| compound | symmetry | case | theory | remark | formation energy from the elements [eV per atom] | experimental value |
|---|---|---|---|---|---|---|
| Sc₂MgSnO₆ (scandium magnesium tin oxide) | P-6m2 | - | DFT (PBE) | - | -2.52 | - |
| PtPd₂NiGe₄ (platinum palladium nickel germanide) | Pm | - | RPBE | doubtful: it includes the strain energy of another functional's geometry | -0.34 | - |
| BaCaFe₂O₆ (barium calcium iron oxide) | P4/mmm | ferromagnetic configuration | RPBE | doubtful: it includes the strain energy of another functional's geometry | -1.95 | - |
| scandium aluminate | R3c | - | r2SCAN meta-GGA | doubtful: it includes the strain energy of another functional's geometry | -3.57 | - |
| Pt₂Co₃Ge₂Si₃ | P3m1 | - | DFT (PBEsol) | - | -0.01 | - |
| VTiSi4 | F222 | - | DFT (PBE) | - | -0.50 | - |
| CsPbI₂Br perovskite | P4/mmm | - | PET-OMAD-S (machine-learned potential) | - | -1.21 | - |
| Fe3Ag2Co3Ga2 | P4mm | - | MACE-MPA-0 (machine-learned potential) | - | 0.02 | - |
| ScVH₂ (scandium vanadium hydride) | Pmmm | - | r2SCAN meta-GGA | doubtful: it includes the strain energy of another functional's geometry | -0.26 | - |
| GdEu₂Rh₇B₂ (gadolinium europium rhodium boride) | P6₃/mmc | - | PBE+U | - | -0.54 | - |
| PZT 50/50 | I4/m | - | r2SCAN meta-GGA | doubtful: it includes the strain energy of another functional's geometry | -2.67 | - |
| Ge₄HfSnO₈ | P2/m | - | r2SCAN meta-GGA | - | -1.85 | - |
| Nb-Cu-Ag compound Nb₂Cu₃Ag | R-3m | - | PET-OMat-S (machine-learned potential) | - | 0.24 | - |
| CdZnO2 | P3m1 | - | DFT (PBEsol) | doubtful: it includes the strain energy of another functional's geometry | -1.17 | - |
| GaScAl₂O₆ (gallium scandium aluminum oxide) | I-42m | - | DFT (PBE) | doubtful: it includes the strain energy of another functional's geometry | -2.52 | - |
| wurtzite beryllium sulfide | P6₃mc | - | SCAN | doubtful: it includes the strain energy of another functional's geometry | -1.27 | BeS (F-43m): formation enthalpy = -233 kJ/mol (298 K, thermochemical tables) |
| TiSn₃S₇Se | P3m1 | - | PET-OMat-S+D3(BJ) (machine-learned potential) | - | -0.71 | - |
| L10 NiFe | P4/mmm | - | PW91 | doubtful: it includes the strain energy of another functional's geometry | -0.08 | - |
| BaSnZr₂O₆ (barium tin zirconium oxide) | Pmm2 | - | SevenNet-0 (machine-learned potential) | - | -2.85 | - |
| SnWO₅ (tin tungsten oxide) | I4mm | - | r²SCAN+rVV10 | doubtful: it includes the strain energy of another functional's geometry | -1.86 | - |
| CaLa2FeO6 | R-3 | - | DFT-LDA | doubtful: it includes the strain energy of another functional's geometry | -3.07 | - |
| B1-molybdenum mononitride | - | - | DFT (PBE) | - | -0.22 | MoN (phase not stated): formation enthalpy = -70 kJ/mol, or -0.363 eV/atom |
| Co-Fe compound CoFe | Pm-3m | - | AM05 | - | -0.03 | - |
| Mn-Ir-Ni compound Mn₆IrNi | P-6m2 | - | DFT (PBE) | - | -0.10 | - |